Computed values

Formula	Space group	System	Method	Result	measured
MgAl	R-3m	+1% uniaxial strain along [1-100]	MS2	density of states N(E) averaged over approximately EF ± 0.2 eV 0.414 states/eV per atom; mean Fermi speed 11.49 10⁵ m/s	-
orthorhombic FeSe	Cmme	+0.75% biaxial strain in the (001) plane	rVV10	length of lattice vector a 5.256 Å; b-axis lattice constant 5.330 Å; lattice parameter c 5.585 Å; density 5.722 g/cm^3; mean nearest-neighbour (NN) spacing 2.382 Å; shortest Fe–neighbor distance in the first coordination shell 2.382 Å	FeSe (Cmme): a = 5.309, b = 5.331, c = 5.487 Å (50 K, neutron powder diffraction, on the paper's own axes); unstrained FeSe (P4/nmm): density 6.7 g/cm³ (300 K)
SiGe	C2/m	ε_biax = +0.75% in the (100) plane	PBE0@PBE	computed direct band gap 1.655 eV	-
YInAl2N4	C2/m	-	r²SCAN	CBM effective mass 0.52 m_0	-